Compound  Symmetry  Case  Theory  Remark  Result  experiment
Ag2BrI  -  sheet, two layers, turned 180°, I over Ag  r²SCAN+D3(BJ)  -  lattice parameter a 4.387 Å; average nearest-neighbor distance 2.774 Å; thickness excluding van der Waals radii 11.15 Å; center-to-center interlayer distance 7.094 Å  -
Mn2N (manganese nitride)  Pnnm, #58  -  MGGAC  -  total magnetic moment per atom 1.65 μ_B/atom  -
Ni6SnSb (nickel tin antimonide)  Fm-3m, #225  superlattice period 1 + 1  MS2  -  density of states within about 0.4 eV of the Fermi energy 0.690 states/eV per atom  -
RaN2 (radium nitride)  C2/c, #15  -  r2SCAN meta-GGA  -  mean bond length at the Ra site for 10-fold coordination 3.004 Å  -
AgAuCu2Co2Sn2  Pmmm, #47  superlattice period 1 + 1  r2SCAN meta-GGA  -  enthalpy of formation 0.22 eV/atom  -
Tl2Ag2SeS  P21/m  2 + 2 superlattice  M06-2X  -  calculated E_gap 3.54 eV  -
Mn2Mo2Fe  P4/m  1 + 1 superlattice  rMS-RPBEl  doubtful: it includes the strain energy of another functional's geometry  enthalpy of formation 0.15 eV/atom  -
intermetallic Mg4Ag6InHg  P2/m, #10  superlattice period 1 + 1  r²SCAN+SOC  -  density of states within about 0.4 eV of the Fermi energy 0.233 states/eV per atom  -
intermetallic Cu3Ir  P63/mmc, #194  -  DFT (PBEsol)  -  volume 12.1 Å^3/atom  -
ZrTaV2GeSi  Pm  2 + 2 superlattice  SevenNet-0 (machine-learned potential)  -  enthalpy of formation -0.63 eV/atom  -
SnTeSe  P-3m1, #164  superlattice period 2 + 2  rev-vdW-DF2  -  volume 27.9 Å^3/atom  -
Li2MnCl4 (lithium manganese chloride)  Cmmm, #65  -  r2SCAN meta-GGA  -  total magnetic moment per atom 0.71 μ_B/atom  -
Ti4IrCu  P4/mmm  -  r2SCAN meta-GGA  -  lattice parameter a 3.013 Å; c-axis length 10.14 Å; crystal density 8.070 g/cc; average nearest-neighbor distance 2.685 Å; mean bond length at the Ti site for 14-fold coordination 2.904 Å  -
MnFeNi4GaSi  P4mm, #99  superlattice period 2 + 2  MACE-MPA-0 (machine-learned potential)  -  bulk modulus 167 GPa  -
BaCaHg2Ge2  P-6m2  2 + 2 superlattice  PET-MAD-S 1.6 (machine-learned potential)  -  polycrystalline shear modulus in the Voigt-Reuss-Hill approximation 28.22 GPa; E_Hill 70.22 GPa; Voigt-Reuss-Hill Poisson ratio ν_VRH 0.244; polycrystalline longitudinal sound velocity 3.348 km/s; transverse elastic wave velocity in the polycrystal 1.948 km/s; Debye temperature from elastic wave velocities 214.7 K  -
Ag4SiGeS2Te4  Cm, #8  superlattice period 2 + 2  HSE06 hybrid DFT  -  enthalpy of formation -0.20 eV/atom  -
YPtPdIn  P63mc  -  MACE-MPA-0 (machine-learned potential)  -  enthalpy of formation -0.91 eV/atom  -
intermetallic Rh2PtTi2Al2  R3m, #160  superlattice period 1 + 1  DFT-LDA  -  calculated E_gap 0.34 eV  -
MnP-type ZrTe  -  -  r2SCAN meta-GGA  -  volume 24.8 Å^3/atom  volume = 24.20 Å³/atom (293 K, diffraction)
LaFeO3 (lanthanum iron oxide)  Pm-3m, #221  -  WC  -  density of states within about 0.4 eV of the Fermi energy 0.524 states/eV per atom; spin polarization around the Fermi energy -66.03 %; highest spin magnetic moment among all atomic sites 2.335 Bohr magnetons  LaFeO3 (Pnma): ordered moment = 3.77 μB (powder, for Fe, time-of-flight neutron diffraction)
CaGeN  P4/nmm, #129  -  MACE-MPA-0 (machine-learned potential)  -  bulk modulus 80 GPa  -
intermetallic Ta3Al  Cmcm, #63  -  SCAN+rVV10  -  optical reflectance for 589 nm light 56.78 %; refractive index at a wavelength of 589 nm 3.656; extinction coefficient κ (λ = 589 nm) 3.487; refractive index at a wavelength of 193 nm 1.645; extinction coefficient κ (λ = 193 nm) 2.280  -
AlSb (aluminum antimonide)  P63/mmc, #194  -  PET-OMAD-S (machine-learned potential)  -  enthalpy of formation 0.02 eV/atom  AlSb (F-43m): formation enthalpy = -50.2 kJ/mol, or -0.26 eV/atom
intermetallic Ti6ZnSn  P4/mmm, #123  superlattice period 1 + 1  MACE-MPA-0 (machine-learned potential)  -  polycrystalline shear modulus in the Voigt-Reuss-Hill approximation 36.87 GPa; E_Hill 98.84 GPa; Voigt-Reuss-Hill Poisson ratio ν_VRH 0.340  -
intermetallic CrCoCuIn  P4/mmm, #123  superlattice period 2 + 2  PET-OMat-S (machine-learned potential)  -  enthalpy of formation 0.20 eV/atom  -
Nb3Sb  Pm-3n  -  HSE06 hybrid DFT  -  enthalpy of formation -0.44 eV/atom  -
Cs2AgF5 (cesium silver fluoride)  P4/mmm, #123  -  PET-MAD-S 1.6 (machine-learned potential)  -  volume 22.1 Å^3/atom  -
UAs2O6  C2/m, #12  -  r²SCAN+D3(BJ)  doubtful  conduction-band effective mass 6.40 m_e  -
intermetallic YLu  P-3m1, #164  superlattice period 4 + 4  SevenNet-0 (machine-learned potential)  -  enthalpy of formation 0.00 eV/atom  -
SrCaF4  P4/nmm  2 + 2 superlattice  DFT (PBEsol)  -  volume 14.6 Å^3/atom  -
zinc-blende GeC  F-43m  -  GFN1-xTB (tight binding)  -  orientationally averaged effective hole mass (harmonic average) 0.433 m_e  -
intermetallic GdScCu4  Pmna, #53  superlattice period 2 + 2  HSE06 hybrid DFT  -  calculated E_gap 0.00 eV  -